Simulation summary

Calculations on CaSi(BO₃)₂ (No. 148) with HSE06 yield a calculated Eg^dir of 8.02 eV, a crystallographic density Dx of 3.27 g cm⁻³ and a decomposition energy ΔEd (compound minus competing phases) of 82 meV atom⁻¹.
With HSE06, we obtain for BaPdS₂ (No. 63) a calculated Eg^dir of 1.31 eV and a calculated E_gap with SO coupling of 1.31 eV.
With HSE06, we obtain for Ba₂SeO₅ (No. 107) a calculated Eg^dir of 3.86 eV and a calculated E_gap with SO coupling of 3.86 eV.
Calculations on Cs₂Y₂Sb₂Se₉ (No. 12) with HSE06 yield a calculated Eg^dir of 1.60 eV.
With r2SCANh, we obtain for Lu₆YIn₅O₁₈ (No. 8) a calculated Eg^dir of 3.49 eV, a calculated E_gap with SO coupling of 3.30 eV, a crystallographic density Dx of 8.14 g cm⁻³ and a decomposition energy ΔEd (compound minus competing phases) of 50 meV atom⁻¹.
Calculations on Sr₆ScAl(BO₃)₆ (No. 148) with HSE06 yield a calculated Eg^dir of 6.92 eV and a calculated E_gap with SO coupling of 6.89 eV.
Calculations on Fe₂Ge₃O₈ (No. 12) with HSE06 yield a calculated Eg^dir of 2.52 eV, a crystallographic density Dx of 5.53 g cm⁻³ and a decomposition energy ΔEd (compound minus competing phases) of 27 meV atom⁻¹.
Calculations on ScIrO₄ (No. 14) with HSE06 yield a calculated Eg^dir of 1.34 eV.
As measured, ZnS (P63mc) has a band gap of 3.85 eV (4H). As measured, ZnS (hexagonal, P63mc) has a density of 4.09 g/cm³. Calculations on 4H-zinc(II) sulfide with HSE06 yield a calculated Eg^dir of 3.32 eV, a crystallographic density Dx of 4.05 g cm⁻³ and a decomposition energy ΔEd (compound minus competing phases) of -603 meV atom⁻¹.
With HSE06, we obtain for Na₂AgSb (No. 63) a calculated Eg^dir of 1.15 eV.
Measurements on Cu2ZnGeS4 (Pmn21) find a smallest direct gap of 2.38 eV (300 K, electrolyte electroreflectance) and a density of 4.346 g/cm³ (wurtz-stannite, 300 K, X-ray). Calculations on wurtzite-stannite Cu2ZnGeS4 (Pmn21) with HSE06 yield a calculated Eg^dir of 1.83 eV, a crystallographic density Dx of 4.31 g cm⁻³ and a decomposition energy ΔEd (compound minus competing phases) of -14 meV atom⁻¹.
With HSE06, we obtain for Zn₂SiSe₄ (No. 121) a calculated Eg^dir of 3.26 eV and a calculated E_gap with SO coupling of 3.11 eV.
With HSE06, we obtain for CdInAlO₄ (No. 63) a calculated Eg^dir of 3.04 eV and a calculated E_gap with SO coupling of 2.85 eV.
With HSE06, we obtain for TlLaTe₄ (No. 125) a calculated Eg^dir of 1.74 eV and a calculated E_gap with SO coupling of 0.73 eV.
Calculations on ordered Mg₀.₇₅Cd₀.₂₅Se (No. 215) with HSE06 yield a calculated Eg^dir of 2.98 eV, a calculated E_gap with SO coupling of 2.85 eV, a crystallographic density Dx of 3.86 g cm⁻³ and a decomposition energy ΔEd (compound minus competing phases) of 5 meV atom⁻¹.
Experiment gives RhP2 (P21/c) an optical gap of 1.0 eV (300 K, direct, approximate). With HSE06, we obtain for arsenopyrite-type rhodium diphosphide a calculated Eg^dir of 1.15 eV and a calculated E_gap with SO coupling of 0.82 eV.
Calculations on TlVCl₃ (No. 194) with HSE06 yield a calculated Eg^dir of 3.55 eV and a calculated E_gap with SO coupling of 3.07 eV.
With r2SCAN+rVV10, we obtain for SnGeTe2 (R3m) (no spin) a calculated Eg^dir of 0.60 eV.
Calculations on Dy2MgSnO6 (P21/c) with HSE06 (remark: 4f levels left out) yield a calculated Eg^dir of 5.87 eV.
Calculations on Cu₂AlBTe₄ (No. 82) with HSE06 yield a calculated Eg^dir of 2.14 eV.
Calculations on Li₂B₂Se₅ (No. 15) with HSE06 yield a calculated Eg^dir of 2.70 eV and a calculated E_gap with SO coupling of 2.46 eV.
With HSE06, we obtain for Al₂Ge₂O₇ (No. 14) a calculated Eg^dir of 5.43 eV.
With HSE06, we obtain for CaTe₃O₈ (No. 15) a calculated Eg^dir of 3.77 eV and a calculated E_gap with SO coupling of 3.65 eV.
Calculations on ordered Hg₀.₇₅Cd₀.₂₅S (No. 121) with HSE06 yield a calculated Eg^dir of 0.82 eV.